Simulation summary

Compound; Space group; System; experiment; Method; Remark; Result
AuNiIr4; P4/mmm; -; -; LDA; -; density of states within about 0.2 eV of the Fermi level 1.127 states/eV per atom
AlGa4P5; I-4; -; -; PBEsol; -; "lowest optical phonon at the zone centre (negative if imaginary) 112.4 cm⁻¹; mean electronic relative permittivity 10.11; mean lattice thermal conductivity at 300 K 54.54 W/(m K); lattice thermal conductivity across the c axis at 300 K 54.77 W/(m K); lattice thermal conductivity along the c axis at 300 K 54.09 W/(m K); mean lattice thermal conductivity at 300 K with a single isotope of each element 56.29 W/(m K)"
InAuSn; I4/mmm; -; -; r2SCAN; -; volume 23 Å³ per atom
Cd6S5Se; R3m; -; -; Stillinger-Weber (force field); -; "shear modulus (Hill average) 39.60 GPa; Young's modulus (Hill average) 97.31 GPa; elastic constant C11 114.7 GPa; elastic constant C12 34.43 GPa; elastic constant C13 30.10 GPa; elastic constant C33 119.1 GPa"
Pt2Ta; Immm; P = 3 GPa; -; MACE-MPA-0 (machine-learned potential); without LO-TO splitting; top optical phonon 166 cm⁻¹
SiGe; R3; P = 2.5 GPa; -; r2SCAN; -; "lattice constant a 9.509 Å; lattice constant c 5.822 Å; density 4.401 g/cm³; mean distance to the nearest neighbour 2.360 Å; shortest distance from Ge to its first shell of neighbours 2.358 Å; longest distance from Ge to its first shell of neighbours 2.460 Å"
RhSrF6; R-3; -; -; HSE06; doubtful: it relaxed to a cell whose proportions differ from the given one's by over 8%; energy of formation -2.6 eV per atom
AgAlS2; R-3m; -2.4% uniaxial strain along [1-100]; -; PBEsol; -; lowest optical phonon at the zone centre (negative if imaginary) 64.82 cm⁻¹
AuSnAs; R3m; -; -; PET-OMat-S (machine-learned potential); without LO-TO splitting; top optical phonon 252 cm⁻¹
CuNiRhSc; F-43m; -; -; PBEsol; -; lowest optical phonon at the zone centre (negative if imaginary) 144.9 cm⁻¹
MnCoAl; P4/nmm; -; -; PET-OMat-S (machine-learned potential); -; lowest optical phonon at the zone centre (negative if imaginary) 147.2 cm⁻¹
Al6PAs4Sb; P3m1; in the Ga6PAs4Sb lattice; -; PBEsol; -; calculated band gap 0.5 eV
Zn2CdSSe2; Cm; -; -; PBEsol; -; bulk modulus 64 GPa
PbSi2CGe2; P3m1; +1% isotropic strain within the (11-20) plane; -; mBEEF; -; "density of states within about 0.2 eV of the Fermi level 0.041 states/eV per atom; energy relative to the unstrained cell 1.651 meV/atom; mean in-plane stress, positive in tension 1.799 GPa"
CdCsAs; C2/m; -; -; r2SCAN; -; calculated band gap 1.0 eV
Ga2SeTe2; Cc; -; -; LDA; doubtful: it includes the strain energy of another functional's geometry; energy of formation -0.3 eV per atom
Nb2ScLaO8; I-4; -; -; r2SCAN; -; volume 13 Å³ per atom
carborundum; P42/mnm; -; SiC (phase not stated): band gap = 2.3 eV (298 K, one of two polymorphs); DD-r2SCANH; -; calculated band gap 3.3 eV
LiScRhAs; F-43m; -; -; r2SCAN; -; hole mass (harmonic mean over directions) 0.273 m_e
Li2MgHgF6; R3; -; -; M06-2X; -; calculated band gap 8.6 eV
AlGa4InNSb5; Cm; -; -; PET-OMat-S (machine-learned potential); without LO-TO splitting; top optical phonon 500 cm⁻¹
Cd2MgTe3; Cmc21; in the MgHg2Te3 lattice; -; HSE06; without LO-TO splitting; top optical phonon 247 cm⁻¹
InNi2Au; F222; -; -; HSE06; -; calculated band gap 0.0 eV
NbW3C4; Cmm2; -; -; rVV10; -; volume 11 Å³ per atom
Zn3NbMg2; P4/mmm; -; -; MACE-MPA-0 (machine-learned potential); doubtful: it relaxed to a cell whose proportions differ from the given one's by over 8%; energy of formation 0.0 eV per atom
SbGa3P4; P3m1; -; -; PBEsol; -; density of states within about 0.2 eV of the Fermi level 0.323 states/eV per atom
yttrium hypocarbide; P63/mmc; -; Y2C (R-3m): volume = 22.71 Å³/atom (diffraction); SOGGA; -; volume 22 Å³ per atom
Al2Fe7; P-3m1; -; -; OFR2; -; "density of states within about 0.2 eV of the Fermi level 0.703 states/eV per atom; spin polarisation near the Fermi level -17.57 %; largest spin moment on one atom 2.358 μB"
Ir2CuNiAl4; C222; -; -; r2SCAN; -; volume 13 Å³ per atom
Sr4PbS5; I4/m; -; -; mBEEF; -; energy of formation -2.1 eV per atom
Cu2NbTi; P4/mmm; -; -; PBEsol; without LO-TO splitting; top optical phonon 291 cm⁻¹
antiperovskite Ca3SnO; Pm-3m; -; -; MACE-MPA-0 (machine-learned potential); without LO-TO splitting; top optical phonon 273 cm⁻¹